DFT results

compound; symmetry; system; method; remark; volume [Å³ per atom]; experimental value
zinc-blende AlAs; F-43m; -; PBE+D3(BJ); -; 23.2; volume 22.67 Å³/atom (diffraction)
Ru3Ir; P-3m1; under biaxial strain of +1% in the (11-20) plane; DFT (r2SCAN); -; 13.9; -
ordered In0.5Al0.5N; P3m1; -; PET-OMAD-S (machine-learned potential); -; 12.9; -
HgZn5Te6; Cm; -2% biaxial strain in the (100) plane; Stillinger-Weber (force field); -; 28.5; -
CoNiSi2; Pmn21; under biaxial strain of -0.5% in the (100) plane; PET-OMAD-S (machine-learned potential); -; 11.6; -
C14 NbMn2; -; FM; DFT (PBE); -; 13.2; -
CdHgTe2; Pmc21; +1.2% uniaxial strain along [100]; Stillinger-Weber (force field); -; 34.0; -
alpha-aluminium arsenate; -; -; DFT (PBEsol); -; 13.8; volume 13.66 Å³/atom (diffraction)
Cd5SeTe4; I4/mmm; -2% uniaxial strain along [110]; DFT (PBEsol); -; 25.9; -
PdAuSn8; C222; +2% biaxial strain in the (001) plane; DFT (r2SCAN); -; 25.3; -
ordered In0.5Ga0.5Sb; P3m1; uniaxially strained by +3% along [1-100]; DFT (PBE); -; 33.8; -
TlCu4Se3; P4/mmm; -; PET-OMAD-S (machine-learned potential); -; 18.6; -
TaNb2P3; Fdd2; under biaxial strain of +1.5% in the (001) plane; DFT (PBEsol); -; 15.8; -
In2AlP2Sb; Imm2; +2% uniaxial strain along [001]; SCAN; -; 26.7; -
niobium metal (Nb); -; 4 GPa; DFT (PBE); -; 17.8; Nb (Im-3m) at ambient pressure: volume 18.07 Å³/atom (diffraction)
titanium disilicide (TiSi2); Fm-3m; -; PET-OMat-S (machine-learned potential); -; 17.4; TiSi2 (Fddd): volume 14.14 Å³/atom (diffraction)
Li3BiS3; R3c; 20 GPa; DFT (r2SCAN); -; 14.2; -
PdNi7; P2/m; -; DFT (PBEsol); -; 11.0; -
hcp Cr; P63/mmc; -; CHGNet 0.3.0 (machine-learned potential); -; 11.9; Cr (Im-3m): volume 11.99 Å³/atom (diffraction)
RbAuSe; Cmcm; under biaxial strain of +4.5% in the (001) plane; DFT-LDA; -; 31.1; unstrained RbAuSe (Cmcm): volume 31.76 Å³/atom (diffraction)
Zr2TiGeO8; Cm; +1% biaxial strain in the (100) plane; DFT (PBEsol); -; 13.2; -
In4PAs2Sb; Pmm2; -; DFT (PBE); -; 30.4; -
BaNiO3-type barium zirconium selenide; -; -; DFT (PBE); -; 29.2; -
SnSSe; Cm; under biaxial strain of +1% in the (001) plane; r2SCAN+D3(BJ); -; 25.0; -
InNbS4; Cmmm; 2 GPa; CHGNet 0.3.0 (machine-learned potential); -; 22.5; -
vacancy-ordered double perovskite cesium titanium(IV) chloride; -; -; DFT (PBEsol); -; 29.3; volume 29.64 Å³/atom (diffraction)
LiInHf2O6; Pmm2; 12 GPa; DFT (PBEsol); -; 12.2; -
L12 NbRh3; -; 7.5 GPa; PET-OMat-S (machine-learned potential); -; 14.4; NbRh3 (Pm-3m) at ambient pressure: volume 14.43 Å³/atom (diffraction)
beta-TaNO; P21/c; +1.5% uniaxial strain along [100]; DFT-LDA; -; 10.5; unstrained TaNO (P21/c): volume 10.66 Å³/atom (diffraction)
SiC; P63/mmc; -; GFN1-xTB (tight binding); -; 9.6; SiC (R3m): volume 10.33 Å³/atom (diffraction)
Sr2HfMnO6; P4/mmm; +1.5% uniaxial strain along [100]; SevenNet-l3i5 (machine-learned potential); not the ground state; 13.2; -
Al3Ta3N8; P-6; at 15 GPa; DFT-LDA; -; 12.5; -